Calculated properties

## tetragonal NbIr2 (space group I4/mmm)
MS2 results
remark: doubtful: it includes the strain energy of another functional's geometry
enthalpy of formation: -0.14 eV atom⁻¹

## triclinic Sr2Si3GeO10 (space group P-1)
PBEsol results
calculated smallest direct gap: 4.059 eV

## trigonal HfZrS2Te2 (space group P-3m1)
optB88-vdW results
calculated energy band gap: 0.00 eV

## trigonal TaWMo2C4 (space group P3m1)
r2SCAN results
lattice parameter a: 2.941 Å
lattice parameter c: 11.35 Å
mass density: 11.81 g/cc
average nearest-neighbor distance ⟨d_NN⟩: 2.196 Å

## monoclinic Lu3HfPd4 (space group Cm), uniaxial [001] strain of +1.6%
r2SCAN results
density of states within about 0.2 eV of the Fermi energy: 0.556 states/eV per atom
strain energy per atom: 1.450 meV/atom
uniaxial tensile stress (negative in compression): 1.333 GPa

## TiNBr (space group R-3m)
vdW-DF-cx results
average volume per atom: 16.0 Å3/atom
measured: TiNBr (Pmmn): volume = 18.26 Å³/atom (diffraction)

## cubic Sr2RuAlO6 (space group Fm-3m)
HSE06 results
remark: not the ground state
max. atomic spin moment m_s: 1.788 μB

## CuMoO4-III, (010) biaxial strain, ε_∥ = -4.5%, ε_⊥ = 0
r2SCAN results
remark: not the ground state; doubtful: two programs disagree under PBEsol
max. atomic spin moment m_s: 0.678 μB
strain energy per atom: 45.86 meV/atom
⟨σ_∥⟩ (tension positive): -16.39 GPa